crystal, symmetry, system, observed, functional, remark, V/N [Å³/atom]
Sr3ZnAl3Si2, No. 189, -, -, MACE-MPA-0 (machine-learned potential), -, 22.9
SrZnGa, No. 44, -, -, DFT (r2SCAN), -, 23.5
calcium tungstate (CaWO4), No. 88, -, volume 13.03 Å³/atom (diffraction), PET-MAD-S 1.6 (machine-learned potential), -, 13.0
BaSrMg4Ag6, P6/mmm, -, -, WC, -, 22.8
BeCdO2, No. 31, -, -, hybrid DFT (HSE06), -, 10.3
Lu2O2Te, No. 164, +0.5% isotropic strain within the (10-10) plane, -, r2SCAN+D4, -, 17.8
Cr3PtN, Pm-3m, -, -, DFT (r2SCAN), not the ground state; doubtful, 11.0
MgCdZn2S4, No. 121, -, -, rMS-RPBEl, -, 22.3